Calculated properties

[PBE] CoNi₂Cu [P2/m, #10] (remark: doubtful: it includes the strain energy of another functional's geometry): energy of formation = 0.09 eV/atom
[MEAM (force field)] MnFe2 [P-3m1], -0.75% biaxial strain in the (0001) plane: energy relative to the unstrained cell = 1.246 meV/atom, mean in-plane stress, positive in tension = -2.260 GPa
[PBE] ordered Mg₀.₅Zn₀.₅O [P4̄m2, #115], under biaxial strain of +1.2% in the (001) plane: lattice constant a = 3.321 Å, lattice constant c = 4.464 Å, density = 4.104 g/cm³, mean distance to the nearest neighbour = 1.996 Å, shortest distance from Zn to its first shell of neighbours = 2.011 Å, longest distance from Zn to its first shell of neighbours = 2.011 Å
[PBE] Mg₃FeB₈ [Cmmm, #65], under biaxial strain of +0.5% in the (001) plane: net moment = 0.12 μB/atom
[r2SCAN] LiCoMn2O6 [C2/m]: largest spin moment on one atom = 2.940 μB
[PBEsol] Mn₃Ga [Pm, #6], under biaxial strain of -0.75% in the (001) plane: longest distance from Mn to its first shell of neighbours = 2.602 Å, strain normal to the (001) plane = 0.412 %
[PBEsol] FePtGa₂ [P4/mmm, #123]: energy of formation = -0.36 eV/atom
[vdW-DF] wurtzite MgO [P63mc], -1.5% biaxial strain in the (11-20) plane: volume = 12.4 Å³/atom; vs experiment: unstrained MgO (Fm-3m): volume = 9.33 Å³/atom (298 K, diffraction)